Simulation summary

At the r²SCAN+rVV10 level, Ni(SCN)<sub>2</sub> (C2/m, monoclinic) shows a maximum on-site magnetic moment of 1.46 μ_B, a J<sub>s</sub> of 0.00 T and an energy gain of the FM state over the most stable alternative spin configuration of -4 meV per magnetic atom. Experiment gives it an ordered moment of 1.75 μB (for Ni, 1.5 K, neutron powder diffraction). According to HSE06, Y<sub>2</sub>O<sub>2</sub>Se (P-3m1, trigonal) has a calculated E<sub>g</sub> of 3.18 eV.